Ag2GeTe3 (Imm2, orthorhombic) was studied in DFT-PBEsol, where its elastic Debye temperature θ_D equals 160.9 K.
Hf2VMo2 (R-3m, rhombohedral) was studied in HISS, where its calculated E_g equals 0.00 eV.
Within DFT-r2SCAN, Ni2AuAg3 (P4/mmm, tetragonal) (remark: without LO-TO splitting) is found to have a highest Γ-point phonon frequency of 224 cm⁻¹.
NiIrCo2 (F222) was studied in DFT-r2SCAN, where its mean atomic volume equals 11.8 A^3/atom.
BaNi2P2 (I4/mmm) (+3.6% biaxial strain in the (001) plane) was studied in DFT-HSE06, where its calculated E_g equals 0.00 eV. Measurements on unstrained BaNi2P2 (I4/mmm) find a band gap of 0 eV (a metal, no gap).
Within CHGNet 0.3.0 (machine-learned potential), Pt2AuZn3 (P4/mmm, tetragonal) (at 3 GPa) (remark: doubtful: it relaxed to a cell whose proportions differ from the given one's by over 8%) is found to have a mean atomic volume of 15.0 A^3/atom.
Within DFT-PBEsol, NaGaSTe (Cc) is found to have a density ρ of 3.853 g cm⁻³, a ⟨d_NN⟩ of 2.484 Å, a lattice constant a of 9.340 Å, a length of lattice vector b of 9.799 Å, a cell parameter along the c axis of 6.348 Å and a conventional-cell β of 131.5 degrees.
Within r2SCAN+D3(BJ)-ATM, NaCuSe (Cmcm, orthorhombic) (at 8 GPa) is found to have a frequency of the lowest Γ-point optical mode (negative values denote imaginary frequencies) of 47.06 cm⁻¹, a mean electronic dielectric constant ε_∞ of 7.012 and a n_avg (long-wavelength limit, mean over directions) of 2.648.
Ta5MoN6 (P-62m, hexagonal) was studied in DFT-r2SCAN, where its mean atomic volume equals 10.7 A^3/atom.
KAlSe2 (I4/mcm, tetragonal) was studied in DFT-PBEsol, where its static relative permittivity equals 8.3.
Within SevenNet-l3i5 (machine-learned potential), Cd3Zn2S4Te (Imm2, orthorhombic) is found to have a formation energy of -0.63 eV per atom.
HfTa5Sn2 (P-4m2, tetragonal) was studied in r2SCAN+D3(BJ)+SOC, where its electronic density of states near the Fermi level (within about 0.4 eV) equals 1.031 states/eV per atom and its mixing enthalpy with respect to Pm-3n Hf3Sn and Pm-3n Ta3Sn equals 34.97 meV/atom.
YScCd (I4mm, tetragonal) was studied in DFT-r2SCAN, where its formation energy equals -0.20 eV per atom.
Within DFT-r2SCAN, Zn3InAlSe3S3 (P1) is found to have a static relative permittivity of 9.1.
Within DFT-r2SCAN, Zn4SeTe3 (Amm2, orthorhombic) is found to have an electron effective mass of 0.13 mₑ.
Within DFT-PBEsol, CsRbCaBrI3 (Imm2, orthorhombic) (in the CsRbCaClI3 lattice) (remark: without LO-TO splitting) is found to have a highest Γ-point phonon frequency of 304 cm⁻¹.
Within PET-MAD-S 1.6 (machine-learned potential), Ba2N2F (C2/c) (remark: without LO-TO splitting) is found to have a highest Γ-point phonon frequency of 1311 cm⁻¹.
Within DFT-r2SCAN, YScInGaN4 (Pm) is found to have a hole eff. mass (directional harmonic avg.) of 1.192 mₑ, a max. Γ phonon freq. (computed cell) of 636.7 cm⁻¹ and a mixing enthalpy with respect to Amm2 Sc2InGaN4 and Amm2 Y2InGaN4 of 14.09 meV/atom.
Zn8Se5Te3 (P3m1, trigonal) was studied in DFT-PBEsol, where its bulk modulus K equals 58 GPa.
Within PBE0-1/3, MgInAlTe4 (I-4, tetragonal) (-2% [100] uniaxial strain) is found to have a calculated smallest valence-to-conduction band gap at the same k-point of 3.407 eV.
SrMnRuAs2 (F222, orthorhombic) was studied in SevenNet-0 (machine-learned potential) (remark: not the ground state), where its elastic Debye temperature θ_D equals 221.4 K.
Within DFT-r2SCAN, PbZn3Te4 (P-43m, cubic) (remark: without LO-TO splitting) is found to have a highest Γ-point phonon frequency of 156 cm⁻¹.
HfZrAsP (P-6m2, hexagonal) was studied in DFT-PBEsol, where its mean atomic volume equals 18.6 A^3/atom.
Within DFT (LDA), Ga2NP (P3m1, trigonal) ((10-10) in-plane biaxial strain of -1.2%) (remark: doubtful: the average over energy may be far from the value at the Fermi level itself, and can even change the other way) is found to have an electronic density of states near the Fermi level (within about 0.2 eV) of 0.073 states/eV per atom.
Within DFT-HSE06, Zr6WPt (I4/mmm, tetragonal) is found to have a bulk modulus K of 119 GPa.
LaTe2 (P21/c, monoclinic) was studied in DFT-r2SCAN, where its density ρ equals 6.686 g cm⁻³, its ⟨d_NN⟩ equals 3.181 Å, its lattice constant a equals 9.247 Å, its length of lattice vector b equals 4.585 Å, its cell parameter along the c axis equals 9.234 Å and its conventional-cell β equals 90.09 degrees. Measurements on LaTe2 (Fe2As structure, P4/nmm) find a density of 6.82 g/cm³.
Within DFT-PBEsol, CaRhO6I (P312, trigonal) is found to have an electron effective mass of 1.09 mₑ.
Within DFT-HSE06, BeMgSi2As4 (I-42m, tetragonal) is found to have an electron effective mass of 0.17 mₑ.
Within DFT (LDA), LaYAuZn (F-43m, cubic) is found to have a calculated E_g of 0.00 eV.
Tl2PtBr4Cl2 (I4/mmm) was studied in WC, where its mean atomic volume equals 26.8 A^3/atom.
Within DFT-HSE06, RhP (P63/mmc, hexagonal) (remark: without LO-TO splitting) is found to have a highest Γ-point phonon frequency of 344 cm⁻¹.
Within B3PW91, Ga6As5Sb (Pmm2, orthorhombic) is found to have a calculated smallest valence-to-conduction band gap at the same k-point of 1.265 eV.